{"compound": "CsCl-type IrZr", "method": "r2SCAN+rVV10", "formation enthalpy [eV atom⁻¹]": -0.8}
{"compound": "TiBe12", "space_group": "I4/mmm", "method": "r2SCAN+rVV10", "single-crystal elastic constant C33 [GPa]": 309, "single-crystal elastic constant C44 [GPa]": 138, "single-crystal elastic constant C66 [GPa]": 123}
{"compound": "Tl₂S (thallium(I) sulfide)", "space_group": "R3", "method": "r2SCAN-L", "theoretical minimum direct band gap [eV]": 1.30, "experiment": "band gap = 1.12 eV (anti-CdI2-type superstructure, optical absorption)"}
{"compound": "HfPtSn", "space_group": "F-43m", "method": "optB88-vdW", "formation enthalpy [eV atom⁻¹]": -1.0}
{"compound": "Hf₃Si₂", "space_group": "P4/mbm", "method": "PET-MAD (a learned potential that was trained on r2SCAN), at its own relaxed structure and not DFT's", "cell volume per atom [Å³ per atom]": 18}
{"compound": "Cs₂HgCl₄ (cesium tetrachloromercurate)", "space_group": "Pnma", "method": "HSE06", "cell length a [Å]": 9.957, "b [Å]": 7.745, "c lattice constant [Å]": 14.046, "experiment": "a = 9.82, b = 7.607, c = 13.422 Å (orthorhombic, 300 K, powder XRD, on the paper's own axes)"}
{"compound": "jadarite LiNaHSiB₃O₈", "method": "MS2", "single-crystal elastic constant C33 [GPa]": 131, "single-crystal elastic constant C44 [GPa]": 34.8, "single-crystal elastic constant C66 [GPa]": 30.2}
{"compound": "AlTiNi₂", "space_group": "Fm3̄m", "method": "MS2", "formation enthalpy [eV atom⁻¹]": -0.6}